| crystal | symmetry | case | functional | remark | V/N [Å³/atom] | measured |
|---|---|---|---|---|---|---|
| tetragonal ZnPd$_{3}$Y$_{2}$Si$_{4}$ | P$\bar{4}$m2, no. 115 | - | DFT (r2SCAN) | - | 17.1 | - |
| monoclinic NiGe | C2/m, no. 12 | +1% (001) biaxial strain | MACE-MPA-0 (machine-learned potential) | - | 13.8 | unstrained NiGe (Pnma): volume 13.40 Å³/atom (diffraction) |
| monoclinic Co$_{4}$Fe$_{4}$SiGe$_{3}$ | Cm, no. 8 | - | DFT (PBEsol) | - | 11.2 | - |
| cubic Mn$_{3}$Ge | Pm$\bar{3}$m, no. 221 | - | DFT (r2SCAN) | doubtful | 13.5 | - |